DFT results

crystal  space group  case  theory  remark  result  measured
Co3CdN  Pm-3m  no spin  DFT-PBEsol  -  lattice parameter a 3.767 angstrom; calculated density 9.421 g cm⁻³; mean nearest-neighbour (NN) spacing 2.039 angstrom  Co3CdN (Pm-3m): a = 3.842 Å (powder XRD)
beta-LaSc3B4O12  -  -  DFT (LDA)  -  computed E_gap 4.34 eV  -
CrFeRh2  I4/mmm, #139  -  rVV10  doubtful  net spin moment 0.25 Bohr magnetons per atom  -
InS  -  sheet, +4.5% uniaxial strain along a shortest lattice vector  DFT-PBEsol  -  computed E_gap 1.59 eV  -
ordered Sn0.375Si0.625  Cm, #8  -1.2% uniaxial strain along [100]  DFT-PBE  -  computed E_gap 0.00 eV  -
ZnO  F-43m, #216  -3% biaxial strain in the (110) plane  DFT-PBEsol  -  strain energy Es 14.07 meV/atom; half-trace of the in-plane stress tensor (compression negative) -6.023 GPa  -
ZrTiSb2Br2  -  2D sheet, on the lattice of ZrTiAs2Br2  DFT (LDA)  doubtful  mean density of states in a window of roughly ±0.2 eV centred on EF 0.525 states/eV per atom  -
YNi2Ga3  P6/mmm, #191  -  DFT-PBE  -  average volume per atom 16.1 Å³ per atom  -